DFT results

With LAK, we obtain for cubic BaMoO$_3$ a cell volume per atom of 13.7 Å3/atom. With GFN1-xTB (tight binding), we obtain for alpha-tin (+1% biaxial strain in the (110) plane) (remark: without LO-TO splitting) a highest phonon wavenumber at q = 0 (without LO–TO splitting) of 213 cm-1. Measurements on Sn (alpha-Sn, diamond structure, Fd-3m) find a highest zone-centre phonon of 197 cm⁻¹ (film, Raman spectroscopy). With DD-RSH-CAM, we obtain for Cd$_2$Zn$_3$S$_2$Te$_3$ (R3m) (+2.4% biaxial strain in the (0001) plane, other dimensions held) a calculated lowest direct band-gap energy E$_{dir}$ of 1.280 eV. With HSE06, we obtain for Cu2HgSnTeSe3 (Cm) a cell volume per atom of 26.3 Å3/atom. Calculations on LaNiCuSi2 (I-4m2) with BLYP yield a density of electronic states g(E) within roughly 0.2 eV on either side of the Fermi level of 0.472 states/eV per atom. With r2SCAN, we obtain for SrClBr (R$\bar{3}$m) (-1% biaxial strain in the (11-20) plane) a lowest optical-branch frequency at the BZ center (negative for an imaginary mode) of 60.50 cm-1, an ε$_∞$ (isotropic average) of 2.946 and a directionally averaged long-wavelength refractive index of 1.716. Calculations on L12 Ni$_3$Co (Pm$\bar{3}$m) (+2.4% biaxial strain in the (001) plane) with SOGGA yield a magnetization M of 0.91 μ_B/atom. Experimentally, unstrained Co0.25Ni0.75 (alloy, fcc, Fm-3m) has a saturation moment per atom of 0.876 μB (298 K). With PBEsol, we obtain for ZnTlAlS4 (I-4) a cell volume per atom of 22.1 Å3/atom. With r2SCAN, we obtain for Zr$_2$GaO (Cm) a calculated bandgap of 0.00 eV. Calculations on Fe$_4$Al$_3$Ge (P4/mmm) with AM05 (remark: doubtful: it includes the strain energy of another functional's geometry) yield a formation enthalpy of -0.35 eV atom⁻¹. With PBEsol, we obtain for Sr$_4$SSe$_3$ (P4/mmm) (remark: without LO-TO splitting) a highest phonon wavenumber at q = 0 (without LO–TO splitting) of 221 cm-1. Calculations on Co3N (P-6m2) with PBEsol yield a lowest optical-branch frequency at the BZ center (negative for an imaginary mode) of 138.3 cm-1. With PET-OMat-S (machine-learned potential), we obtain for Mg$_3$Pd$_2$CuGa$_3$ (P$\bar{6}$2m) a lowest optical-branch frequency at the BZ center (negative for an imaginary mode) of 95.04 cm-1. With PBEsol, we obtain for CdPb$_4$SSe$_4$ (I$\bar{4}$m2) a lowest optical-branch frequency at the BZ center (negative for an imaginary mode) of -30.73 cm-1. With PET-OMat-S (machine-learned potential), we obtain for Ru3CdSiGe (I4/mmm, tetragonal) a formation enthalpy of -0.19 eV atom⁻¹. With r2SCAN, we obtain for Al$_4$GeHfO$_{10}$ (Amm2) (at 5 GPa) a cell volume per atom of 10.2 Å3/atom. Calculations on In$_2$Al$_2$GaP$_4$As (Imm2) with PBEsol yield an empirically estimated Vickers hardness of 5.948 GPa, a polycrystalline longitudinal sound velocity of 5.615 km s⁻¹, an aggregate shear-wave velocity V$_S$ of 3.121 km s⁻¹ and a Debye temperature Θ$_D$ from the average sound velocity of 365.6 K. With r2SCAN, we obtain for Be$_2$Zn$_2$STe$_3$ (Pmm2) a formation enthalpy of -0.59 eV atom⁻¹. With HSE06+BSE, we obtain for Ba$_2$H$_3$Cl (P$\bar{3}$m1) a refractive index at 589 nm including excitonic effects of 2.232. Calculations on CaAlLaGa (F$\bar{4}$3m) (on the lattice of CaMgLaGa) with PBEsol yield an electron-phonon coupling strength λ of 0.751 and an average distance an electron travels between collisions at 300 K of 3.206 nm. Calculations on Zr$_5$Sn (Cmmm) with PET-OMat-S (machine-learned potential) yield a cell volume per atom of 22.7 Å3/atom. With Stillinger-Weber (force field), we obtain for CdHgSe$_2$ (P3m1) (4 + 4 superlattice) a cell volume per atom of 27.9 Å3/atom. Calculations on MgY$_2$ScN (P4/mmm) with r2SCAN yield a cell volume per atom of 21.6 Å3/atom. With r2SCAN, we obtain for In5P2As2Sb (Cm) (+0.8% uniaxial strain along [100]) a cell volume per atom of 28.7 Å3/atom. Calculations on InBr$_2$Cl (C2) with optB88-vdW yield a cell volume per atom of 29.1 Å3/atom. With PBEsol, we obtain for Cr$_2$Ta$_2$C$_3$ (C2/m) (+1% biaxial strain in the (010) plane) a lowest optical-branch frequency at the BZ center (negative for an imaginary mode) of 128.9 cm-1. Calculations on LuLaC$_2$ (R$\bar{3}$m) with MS0 (remark: doubtful) yield a ⟨v$_F$⟩ of 3.174 10⁵ m/s. Calculations on Fe$_2$In$_3$ (P$\bar{3}$m1) with PET-OMat-S (machine-learned potential) yield a lowest optical-branch frequency at the BZ center (negative for an imaginary mode) of 75.51 cm-1. Calculations on Hf4TeSe3 (C2) with PBEsol yield a bulk modulus K of 132 GPa. With SOGGA, we obtain for W$_2$Mo$_2$Te$_5$Se$_3$ (Pm) an electron effective mass m* of 0.54 m_0. Calculations on CsErS2 (R-3m) with PBEsol+U yield a magnetization M of 0.75 μ_B/atom. Calculations on Zr2AuB2 (Cmmm) (on the lattice of Ti2AuB2) with rev-vdW-DF2 yield a density of electronic states g(E) within roughly 0.2 eV on either side of the Fermi level of 0.353 states/eV per atom.